Benchmark for tetragonal perovskite PbVO3

Lattice constant c: lab: 4.67 Å (layered tetragonal perovskite, powder, diffraction); 4.677 Å (300 K, diffraction) | calculated: rev-vdW-DF2 4.672 Å; GGA-PBEsol 4.741 Å; r²SCAN 4.732 Å
Lattice constant a: lab: 3.798 Å (single crystal, single-crystal X-ray diffraction); 3.803 Å (90 K, diffraction); 3.8 Å (layered tetragonal perovskite, powder, diffraction); 3.804 Å (300 K, diffraction) | calculated: GGA-PBEsol 3.751 Å; r²SCAN 3.786 Å; rev-vdW-DF2 3.8 Å